wurtzite GaN (P63mc)
functional: RPBE
volume: 12.0 Å³/atom
measured: volume = 11.52 Å³/atom (diffraction)

BC8 tin, +2% uniaxial strain along [001], other dimensions held
functional: GFN1-xTB (tight binding)
energy relative to the unstrained cell: 2.705 meV/atom
uniaxial stress, positive in tension: 1.431 GPa

SnGeSe₂ (R-3m), -1.2% biaxial strain in the (0001) plane
functional: LDA
energy relative to the unstrained cell: 2.172 meV/atom
mean in-plane stress, positive in tension: -1.262 GPa

SnGeSi₂O₈ (P1), +2.4% biaxial strain in the (001) plane
functional: PBEsol
electron effective mass: 0.64 m_e

W2Se3Te (P3m1), -1% biaxial strain in the (0001) plane
functional: PBE+D3(BJ)
lattice constant a: 3.300 Å
lattice constant c: 13.08 Å
density: 9.856 g/cm³
mean distance to the nearest neighbour: 2.565 Å
shortest distance from Se to its first shell of neighbours: 2.531 Å
longest distance from Se to its first shell of neighbours: 2.540 Å

LaScO3 (P3m1)
functional: PBE
hole mass (harmonic mean over directions): 1.979 m_e

HfSnW₂N₄O₄ (Cm)
functional: PBEsol
calculated band gap: 1.46 eV

TaNbSe₅ (I4mm), at 6 GPa
functional: PBEsol
calculated band gap: 0.00 eV

In₆GaSb (P-6m2)
functional: PET-OMAD-S (machine-learned potential)
remark: without LO-TO splitting
highest zone-center phonon: 113 cm-1

cubic barium ruthenate
functional: AM05
calculated band gap: 0.00 eV

TaNbS4 (P-3m1), -1.2% uniaxial strain along [1-100]
functional: PBE+D3(BJ)
density of states within about 0.4 eV of the Fermi level: 0.461 states/eV per atom
energy relative to the unstrained cell: 1.514 meV/atom
uniaxial stress, positive in tension: -2.059 GPa

SnPtS₄, 2D sheet
functional: rSCAN
electron affinity: 4.94 eV

Zr₂AsN₂ (I4/mmm), at 2 GPa
functional: PBEsol
calculated band gap: 0.00 eV

gallium(II) sulfide (P6₃/mmc), started as NiAs type
functional: LDA (VWN)
remark: doubtful: it includes the strain energy of another functional's geometry
energy relative to the P63/mmc structure: 235.0 meV/atom

MnGeS₂ (C2/m)
functional: PBE
magnetic moment: 0.00 μB/atom

Pb₂ZnSeTe₂ (P3m1)
functional: r2SCAN
formation energy: -0.45 eV/atom